Computed values

formula, space group, case, functional, remark, average volume per atom [A^3/atom], experiment
Ga3PSb2, #44, -1.2% biaxial strain in the (010) plane, r2SCAN+rVV10, -, 25.0, -
AgNa5F6, #10, +2.4% uniaxial strain along [100], GGA-PBE, -, 13.6, -
Na4TeO5, P-1, +2.4% biaxial strain in the (001) plane, GGA-PBEsol, -, 12.8, unstrained Na4TeO5 (P-1): volume 11.88 Å³/atom (diffraction)
SnH, P42/mmc, -, PET-OMAD-S (machine-learned potential), doubtful: it relaxed to a cell whose proportions differ from the given one's by over 8%, 16.1, -
SiHfCN, Cm, -, PET-MAD-S 1.6 (machine-learned potential), -, 11.1, -
γ-silicon nitride, #227, -, PET-OMAD-S+D3(BJ) (machine-learned potential), -, 8.2, "Si3N4 (P63/m): volume 10.40 Å³/atom (295 K, diffraction)"
MgHgS2, #8, -, PET-OMAD-S (machine-learned potential), -, 23.9, -
NbTe2, Pa-3, -, AM05, -, 26.1, NbTe2 (C2/m): volume 26.20 Å³/atom (diffraction)
C, Fd-3m, at 3 GPa, WC, -, 5.7, C (Fd-3m) at ambient pressure: volume 5.67 Å³/atom (diffraction)
Ba3CaCl8, Pm-3m, -, GGA-PBE, -, 31.6, -
Sb2Ga3P5, #119, -, GGA-PBE, -, 23.9, -
double perovskite strontium magnesium tungstate, #87, -, GGA-PBEsol, -, 12.3, -
SnKClI2, #123, at 4 GPa, PBEsol+D3(BJ), -, 34.2, -
tin dioxide, #12, -, GGA-PBE, -, 14.6, SnO2 (P42/mnm): volume 11.92 Å³/atom (diffraction)
Sb3AgSn, #8, -, GGA-PBE, -, 26.3, -
NiIn2F4, #139, -, CHGNet 0.3.0 (machine-learned potential), not the ground state; doubtful: it relaxed to a cell whose proportions differ from the given one's by over 8%, 16.1, -
Si8C7Ge, #6, -1.2% uniaxial strain along [001], PET-OMAD-S (machine-learned potential), -, 11.3, -
InSc6BiN8, #12, -, SevenNet-0 (machine-learned potential), -, 12.2, -
LiNa2SbO4, #187, -0.5% biaxial strain in the (0001) plane, r2SCAN+D3(BJ), -, 12.4, -
hafnium nitride, #194, started as P63/mmc, PET-OMAD-S (machine-learned potential), -, 11.3, HfN (Fm-3m): volume 11.53 Å³/atom (diffraction)
SiMo4Ge7, Pm, +4.5% biaxial strain in the (001) plane, PET-OMAD-S (machine-learned potential), -, 16.3, -
YErV2O8, I-4, +1.5% biaxial strain in the (001) plane, GGA-PBEsol, -, 11.8, -
TaTiCN, P4/mmm, -, GGA-PBEsol, -, 10.2, -
rock-salt tantalum carbide, -, -, rSCAN, -, 11.1, volume 11.04 Å³/atom (diffraction)
CoMn, #166, -1% uniaxial strain along [11-20], MACE-MPA-0 (machine-learned potential), -, 10.7, -
SnGa2Ni2, #116, -, GGA-PBE, -, 16.2, -
columbite-type calcium metaniobate, -, -, PET-MAD-S 1.6+D3(BJ) (machine-learned potential), -, 12.4, volume 12.41 Å³/atom (diffraction)
Be2Ge, #225, -, GGA-PBE, -, 13.1, -
FeCdBaH6, #216, -, SevenNet-0 (machine-learned potential), -, 11.0, -
Pb2Cs2Cl3I3, #115, -, PET-MAD-S 1.6 (machine-learned potential), -, 44.1, -
NaAuTe, P63/mmc, -0.5% uniaxial strain along [0001], MACE-MPA-0 (machine-learned potential), -, 27.9, unstrained NaAuTe (P63/mmc): volume 25.54 Å³/atom (diffraction)
YLa5O9, #146, +2.4% biaxial strain in the (0001) plane, SevenNet-0 (machine-learned potential), -, 16.4, -